## CaC2-III [C2/m]
DD-r2SCANH results
calculated minimum direct energy gap: 5.304 eV

## PtMgAs [F-43m]
HSE06 results
atomic volume: 18.5 A^3/atom

## NbTaCN [Pmm2], lattice fixed to that of TaWCN
PBEsol results
electronic density of states near the Fermi level (within about 0.2 eV): 0.482 states/eV per atom
⟨vF⟩: 4.058 10⁵ m/s
isotropically averaged Drude plasma energy: 4.747 eV
orientation-averaged ρλ product: 10.05 10⁻¹⁶ Ω m²

## Mn3CaO6 [R3]
r2SCAN50 results
calculated band gap Eg: 6.37 eV

## BiSeBr [P63mc], +2.25% biaxial strain in the (0001) plane, other dimensions held
r2SCAN+D3(BJ) results
strain energy: 7.356 meV per atom
average in-plane stress (tensile positive): 1.581 GPa

## SnSiO4 [P2221]
HSE06 results
atomic volume: 18.4 A^3/atom

## θ-MnN
r2SCAN results
electronic density of states near the Fermi level (within about 0.4 eV): 0.300 states/eV per atom
largest local magnetic moment (spin contribution): 3.448 μB
measured: MnN (theta-MnN, tetragonally distorted NaCl type, I4/mmm): ordered moment = 3.3 μB (for Mn, 300 K, neutron powder diffraction)

## CuLuSe2 [R-3m]
DD-RSH-CAM results
calculated band gap Eg: 3.23 eV

## ZrKCs2OH5 [I4mm], uniaxial [100] strain of -0.5%
PBEsol results
remark: without LO-TO splitting
highest phonon wavenumber at q = 0 (without LO–TO splitting): 1448 1/cm

## WHf2SSe5 [P3m1]
PBEsol results
remark: doubtful: it includes the strain energy of another functional's geometry
enthalpy of formation: -1.01 eV per atom

## KGeAs [P63mc]
PBEsol results
atomic volume: 26.6 A^3/atom

## Pb2Zn5S5Te2 [R3m], on the lattice of Cd2Zn5S5Te2
r2SCAN results
lowest optical phonon frequency at Γ (imaginary shown as negative): -44.73 1/cm

## Ti4RhPd [P4/mmm]
r2SCAN+SOC results
atomic volume: 15.6 A^3/atom

## Ga2NiS4 [C2/m], uniaxial ε_[010] = -4.5%, ε⊥ = 0
PBE0 results
largest local magnetic moment (spin contribution): 1.537 μB

## CuNb7 [P4/mmm]
r2SCAN results
remark: doubtful: the average over energy may be far from the value at the Fermi level itself, and can even change the other way
electronic density of states near the Fermi level (within about 0.2 eV): 0.967 states/eV per atom

## ordered Ga0.5Al0.5S [P-6m2]
LDA results
static relative permittivity: 8.6

## CdCuHf [P4/nmm]
PBEsol results
remark: without LO-TO splitting
highest phonon wavenumber at q = 0 (without LO–TO splitting): 199 1/cm

## Al3Ni4Pt2Ge3 [I4/mmm]
MS-B86bl results
atomic volume: 13.0 A^3/atom

## RbGeSbBr6 [P312]
PBEsol results
lowest optical phonon frequency at Γ (imaginary shown as negative): 13.98 1/cm
orientationally averaged electronic relative permittivity εr,∞: 4.074
long-wavelength refractive index n∞ averaged over polarisation directions: 2.018

## V3Ti2S4Se6 [P3m1]
PBEsol+SOC results
electronic density of states near the Fermi level (within about 0.4 eV): 0.594 states/eV per atom
largest local magnetic moment (spin contribution): 1.046 μB
maximum absolute local orbital moment: 0.010 μB

## ordered RuGa0.5Al0.5 [P4/mmm]
r2SCAN results
atomic volume: 13.4 A^3/atom

## K4NaCsI6 [C2/m]
PBEsol results
average bond length from Na to its 6 closest atoms: 3.368 Å
average bond length from Cs to its 6 closest atoms: 3.679 Å

## TiAg2 [P6/mmm]
PET-OMAD-S (machine-learned potential) results
highest Γ-point phonon frequency of the simulation cell: 230.3 1/cm

## GaAuMg2Se4 [I-42m], under 2 GPa pressure
MS1 results
calculated band gap Eg: 1.28 eV

## Al2CuTi [R3m]
HSE06 results
remark: doubtful
⟨vF⟩: 4.592 10⁵ m/s

## AgAu2Ni [Cm]
PBEsol results
enthalpy of formation: 0.11 eV per atom

## Zr2ScMg [P4mm]
r2SCAN results
300 K lattice-scattering resistivity in the basal plane: 87.48 uOhm cm
e-ph resistivity at 300 K (I ∥ c): 212.3 uOhm cm
λe-ph: 0.899
electron mean free path (EMFP) at 300 K: 2.096 nm

## In2RhPd [Fm-3m]
PET-OMat-S (machine-learned potential) results
elastic stiffness c11: 118.8 GPa
elastic stiffness c12: 125.0 GPa
elastic stiffness c44: 55.52 GPa

## Ga4Mg2Ca [I4/mmm]
PET-MAD-S 1.6 (machine-learned potential) results
enthalpy of formation: -0.29 eV per atom

## V3W2C5 [P-6m2]
r2SCAN results
remark: doubtful
300 K lattice-scattering resistivity in the basal plane: 83.06 uOhm cm
e-ph resistivity at 300 K (I ∥ c): 377.0 uOhm cm
λe-ph: 1.831
electron mean free path (EMFP) at 300 K: 1.369 nm

## AlGaB2N4 [Amm2]
optB86b-vdW results
modulus of rigidity (Hill average): 177.1 GPa
isotropic Young's modulus in the Voigt–Reuss–Hill (VRH) scheme: 432.7 GPa
polycrystalline Poisson's ratio ν (Hill average): 0.222
calculated Vickers hardness (empirical relation): 26.74 GPa
polycrystalline longitudinal sound velocity: 10.66 km s⁻¹

## ZnSr3N2O [P4/mmm]
HSE06 results
remark: doubtful: two programs disagree under PBEsol
mean nearest-neighbor separation: 2.214 Å
c lattice constant: 8.962 Å